PET-OMAD-S+D3(BJ) (machine-learned potential) run on YScAl2N4 (space group R-3m) finished: lowest zone-centre optic mode frequency (negative when imaginary) = 114.2 1/cm
LDA run on GaTe, sheet, on the lattice of GaSe finished: calculated band gap = 0.80 eV
PBE run on cubic Ir7Fe16Ti6 (space group Fm-3m) finished: net magnetic moment μ = 1.04 μB per atom
LDA run on CdHgTe2 (space group P3m1), +1% biaxial strain in the (0001) plane finished: V/N = 34.2 A^3/atom
LDA run on rhombohedral In5Y2N7 (space group R-3m) (remark: doubtful) finished: directionally averaged hole effective mass (harmonic mean) = 0.416 m_0
PBEsol run on Li2TaNbO6 (space group R3) finished: calculated direct band gap = 3.525 eV
PBE run on antifluorite SnMg2, at 1 GPa finished: lowest zone-centre optic mode frequency (negative when imaginary) = 191.1 1/cm
SevenNet-l3i5+D3(BJ) (machine-learned potential) run on In4Se3S (space group P3m1) finished: heat of formation = -0.51 eV atom⁻¹
PBEsol run on trigonal BaSb2O6 (space group P-31m), -0.8% biaxial strain in the (0001) plane finished: V/N = 15.8 A^3/atom; vs measured: unstrained BaSb2O6 (P-31m): volume = 15.59 Å³/atom (294 K, diffraction)
HSE06@PBE run on tetragonal Zr2PbBaO6 (space group I4mm), +1% uniaxial strain along [100] finished: calculated band gap = 5.03 eV
PBE run on tetragonal Mn3Ba2As2O2 (space group I-4m2), -3% uniaxial strain along [110] finished: density of states within about 0.2 eV of the Fermi energy = 0.394 states/eV per atom, maximum spin magnetic moment on a single atom = 3.454 μB
optB88-vdW run on rhombohedral GaInO3 (space group R32), -1% biaxial strain in the (11-20) plane (remark: doubtful) finished: directionally averaged hole effective mass (harmonic mean) = 1.304 m_0
PBE0@PBE run on Ta2O5 (space group Cmmm) finished: calculated band gap = 4.64 eV; vs measured: Ta2O5 (Amm2): band gap = 4.0 eV (powder, diffuse reflectance)
PBEsol run on tetragonal ZrSrO3 (space group I4/mcm), +2.4% biaxial strain in the (001) plane, other dimensions held finished: average nearest-neighbor distance = 2.214 Å, shortest Sr nearest-neighbour distance = 2.652 Å, largest Sr–ligand distance in the first coordination shell = 2.941 Å
PET-OMAD-S (machine-learned potential) run on hexagonal MoZrN2 (space group P-6m2) finished: stiffness matrix element C44 = 131.9 GPa
PBEsol run on FeB-type HfSi (space group Pnma) finished: V/N = 16.7 A^3/atom; vs measured: volume = 16.97 Å³/atom (diffraction)